Calculated properties

* L21 Pd2ZrAl(331) surface: DFT-r2SCAN WF 4.2 eV
* cubic ScMg3(111) surface in Pm-3m: DFT-r2SCAN WF 3.7 eV
* tetragonal Ta4N5(001) surface in I4/m: DFT-r2SCAN WF 2.9 eV
* BaCu4As2 in R-3m, (11-20) surface: DFT-r2SCAN WF 3.5 eV
* monoclinic Bi3TeS6(100) surface in P21/m: r²SCAN+rVV10 WF 4.3 eV
* FeNi3Be2 in P4/mmm, (101) surface: DFT-r2SCAN WF 4.4 eV
* rhombohedral ordered Hf0.5Ti0.5N(10-14) surface in R-3m: DFT-r2SCAN WF 2.4 eV
* tetragonal GdZrCu4Si4(113) surface in P4/mmm: DFT-r2SCAN WF 4.4 eV
* half-Heusler MgPdSb(100) surface in F-43m: r²SCAN+rVV10 WF 4.3 eV
* L21 Ni2TaGa(111) surface, NSP calculation: DFT-r2SCAN WF 4.9 eV
* orthorhombic Sc6Ni5Ru(111) surface in Cmmm, NSP calculation: DFT-r2SCAN WF 3.3 eV
* Co3Sn7 in Im-3m, (111) surface, no spin: DFT-r2SCAN WF 4.2 eV
* orthorhombic Mg2Rh3Zn(100) surface in Cmmm: DFT-r2SCAN WF 4.4 eV
* trigonal Sc6Ga2O(10-10) surface in P-3m1: r²SCAN+rVV10 WF 3.9 eV
* Ni3Pt4Ga in I4/mmm, (112) surface: DFT-r2SCAN WF 4.7 eV
* hexagonal Be (beryllium) in P63/mmc, (10-11) surface: DFT-r2SCAN WF 5.1 eV; vs measured: Be (P63/mmc): work function 4.98 eV